Simulation summary

| Formula | Space group | Case | measured | Method | Remark | Result |
|---|---|---|---|---|---|---|
| Ta | Im-3m | - | bulk modulus = 192 GPa (bcc, single crystal, 300 K, adiabatic) | MS2 | - | incompressibility 212 GPa |
| zinc-blende GaP | F-43m | - | Poisson's ratio = 0.31 (single crystal), Knoop hardness = 9.45 GPa (25 g load, varies by ±1550 MPa with indenter orientation), longitudinal speed of sound = 6.3 km/s, transverse speed of sound = 3.75 km/s, Debye temperature = 445 K (zincblende) | DFT (PBE) | - | Poisson's ratio ν_H in the Hill approximation 0.227; theoretical Vickers hardness (H_v, empirical model) 7.732 GPa; isotropic aggregate V_P 6.009 km s⁻¹; aggregate shear-wave velocity V_S 3.572 km s⁻¹; Debye temperature from elastic wave velocities 428.0 K |
| trigonal PbGa2H2 | P-3m1 | - | - | DFT (PBEsol) | doubtful | polarization-averaged intraband plasma energy 3.304 eV; product of resistivity and electron mean free path, averaged over directions 32.69 10⁻¹⁶ Ω m²; ρ_0λ along c 65.53 10⁻¹⁶ Ω m² |
| tetragonal Zn3S2Se | I-4m2 | - | - | DFT (PBEsol) | - | arithmetic mean of the Voigt and Reuss shear moduli 32.34 GPa; modulus of elasticity (Hill average) 84.90 GPa; elastic modulus C11 128.7 GPa; elastic modulus C12 37.68 GPa; elastic modulus C13 61.83 GPa |
| monoclinic ordered GeS0.5Se0.25Te0.25 | Pm | -1% biaxial strain in the (001) plane | - | GW (G₀W₀@PBE) | - | theoretical electronic band gap 0.70 eV |
| Pb2CoReO6 | I4/m | - | - | DFT (PBE) | - | ΔE_f -1.21 eV per atom |
| fluorite terbium(IV) oxide | Fm-3m | - | a = 5.21 Å (CaF2 type (C1)) | DFT (PBE) | - | ρ_calc 8.341 g cm⁻³; mean NN distance 2.311 angstrom; length of lattice vector a 5.337 angstrom; average distance from the Tb site to its 8 nearest neighbors 2.311 angstrom |
| tetragonal FeCo2Pd2 | I4/mmm | - | - | TPSS | - | magnetization M 1.40 μB per atom |
| HfSnS2Se2 | - | atomically thin sheet | - | HSE06 hybrid DFT | - | theoretical lowest direct bandgap 0.895 eV |
| CoFe | Pm-3m | - | saturation moment per atom = 2.4 μB (nearly complete atomic order) | DFT-LDA | - | magnetization M 2.15 μB per atom |
| orthorhombic W2MoSi6 | C222 | +2.4% biaxial strain in the (100) plane | - | PET-OMAD-S (machine-learned potential) | - | E_strained − E_unstrained 21.01 meV atom⁻¹; average in-plane stress (σ_xx + σ_yy)/2 (tensile > 0) 9.977 GPa |
| trigonal GeBi2Sb2S7 | P3m1 | - | - | rVV10 | - | ρ_calc 5.274 g cm⁻³; mean NN distance 2.764 angstrom; length of lattice vector a 4.007 angstrom; cell parameter along the c axis 21.70 angstrom; d_avg (S site to first-shell neighbours) 2.844 angstrom |
| monoclinic HfTaVSi6 | P2 | - | - | DFT (PBEsol) | - | ΔE_f -0.56 eV per atom |
| T1-phase sodium metaniobate | - | - | - | DFT (PBE) | doubtful | directionally averaged hole effective mass (harmonic mean) 1.801 m₀ |
| cubic Sb2Pb2O7 | - | -2% uniaxial strain along [110] | - | DFT (PBE) | - | E_strained − E_unstrained 2.301 meV atom⁻¹; σ (uniaxial, tension positive) -4.371 GPa |
| orthorhombic Na2LiS3 | Amm2 | -2% biaxial strain in the (001) plane | - | DFT (PBEsol) | - | d_max from S to its first coordination shell 2.149 angstrom; (001) out-of-plane strain 1.242 % |
| hexagonal ordered Cd0.5Zn0.5S0.5Se0.5 | P-6m2 | on the lattice of PbZnSSe | - | rev-vdW-DF2 | - | mean NN distance 2.428 angstrom; average distance from the Cd site to its 3 nearest neighbors 2.447 angstrom |
| tetragonal stannic sulfide | I-42d | - | SnS2 (P-3m1): highest zone-centre phonon = 339 cm⁻¹ (single crystal, room-temperature far-infrared reflectivity) | DFT-LDA | without LO-TO splitting | highest-frequency Γ mode without LO–TO splitting 346 cm⁻¹ |
| rhombohedral titanous fluoride | R-3c | on the lattice of InF3 | - | DFT (PBEsol) | - | density of states N(E) averaged over approximately E_F ± 0.4 eV 0.536 states/eV per atom; degree of spin polarisation around E_F 93.02 %; largest atomic spin magnetic moment 0.713 μ_B |
| Sc2InN3 | C2/m | - | - | PET-OMAD-S (machine-learned potential) | - | ΔE_f -1.31 eV per atom |
| monoclinic HfMn3Fe3SiGe5 | P2 | - | - | DFT (PBEsol) | - | theoretical electronic band gap 0.00 eV |
| monoclinic ScSbSeTe2 | P2_1/m | -4.5% biaxial strain in the (001) plane | - | r²SCAN+D3(BJ) | - | V/N 28.7 Å³/atom |
| ZrV | Cmmm | - | - | MACE-MPA-0 (machine-learned potential) | - | incompressibility 95 GPa |
| Li2CuClBr2 | P3m1 | - | - | SevenNet-l3i5 (machine-learned potential) | doubtful: it includes the strain energy of another functional's geometry | ΔE_f -1.16 eV per atom |
| rock-salt sodium bromide | Fm-3m | +1.2% biaxial strain in the (001) plane | unstrained NaBr (NaCl structure, Fm-3m): band gap = 7.5 eV (approximate value) | HSE06@PBE | - | theoretical electronic band gap 5.11 eV |
| L12 LuAl3 | Pm-3m | - | - | DFT (PBE) | - | polarization-averaged intraband plasma energy 6.050 eV; product of resistivity and electron mean free path, averaged over directions 12.52 10⁻¹⁶ Ω m²; Poisson's ratio ν_H in the Hill approximation 0.186; isotropic aggregate V_P 5.335 km s⁻¹; aggregate shear-wave velocity V_S 3.314 km s⁻¹; Debye temperature from elastic wave velocities 411.9 K |
| orthorhombic ordered Ge0.375Si0.625 | Amm2 | +3% biaxial strain in the (001) plane | - | WC | - | theoretical electronic band gap 0.00 eV |
| monoclinic Ta3Nb3AsP5 | Cm | -3.6% uniaxial strain along [001] | - | DFT (PBEsol) | - | length of lattice vector a 11.91 angstrom; b-axis lattice constant 3.383 angstrom; cell parameter along the c axis 9.641 angstrom; ρ_calc 9.336 g cm⁻³; mean NN distance 2.503 angstrom; minimum first-shell distance around Nb 2.481 angstrom |
| hexagonal carborundum | P-6m2 | - | SiC (R3m): volume = 10.36 Å³/atom (diffraction) | DFT (PBE) | - | V/N 9.1 Å³/atom |
| trigonal AlBNP | P3m1 | - | - | DFT (PBE) | - | elastic modulus C33 380.4 GPa; elastic modulus C44 80.40 GPa; Poisson's ratio ν_H in the Hill approximation 0.215; isotropic aggregate V_P 10.37 km s⁻¹; aggregate shear-wave velocity V_S 6.247 km s⁻¹; Debye temperature from elastic wave velocities 907.6 K |
| rhombohedral ordered MgSn0.5Ge0.5O3 | R3 | +1.5% shear strain between [0001] and [11-20] | - | RPBE | doubtful: it includes the strain energy of another functional's geometry | E_strained − E_unstrained 0.616 meV atom⁻¹ |
| monoclinic MgY2VO6 | P2_1/c | - | - | PBE+U | - | ΔE_f -3.41 eV per atom |